Simulation summary

[SevenNet-l3i5 (machine-learned potential)] Fe3Co in Cmmm, -0.75% uniaxial strain along [001]: volume = 11 Å³/atom
[GGA-PBE] monoclinic HfO2 in P2_1/c, monoclinic: lattice constant a = 5.141 Å, lattice constant b = 5.190 Å, lattice constant c = 5.325 Å, density = 9.984 g/cm³, mean distance to the nearest neighbour = 2.080 Å, β of the conventional cell = 99.69 °; vs measured: a = 5.117, b = 5.175, c = 5.291 Å (on the paper's own axes), density = 10.3 g/cm³ (monoclinic, powder)
[GGA-PBE] tetragonal SnPbSeTe in P4/mmm, tetragonal, -1% uniaxial strain along [110]: volume = 32 Å³/atom
[PET-MAD-S 1.6 (machine-learned potential)] monoclinic AlGaPSb in Cm, monoclinic: lowest optical phonon at the zone centre (negative if imaginary) = 53.51 cm⁻¹
[PET-OMAD-S+D3(BJ) (machine-learned potential)] monoclinic PtZrS4 in P2/m, monoclinic, -0.75% biaxial strain in the (100) plane: volume = 18 Å³/atom
[r2SCAN+rVV10] cubic K2TeBr6 in Fm-3m: computed smallest direct gap = 2.407 eV
[GGA-PBE] orthorhombic Cu2Mn in Pnma, orthorhombic, +4.5% uniaxial strain along [100]: density of states within about 0.4 eV of the Fermi level = 0.652 states/eV per atom, largest spin moment on one atom = 3.265 μB, energy relative to the unstrained cell = 7.424 meV/atom, uniaxial stress, positive in tension = 3.249 GPa
[PET-OMat-S (machine-learned potential)] TaNb2Si6 in C222: volume = 15 Å³/atom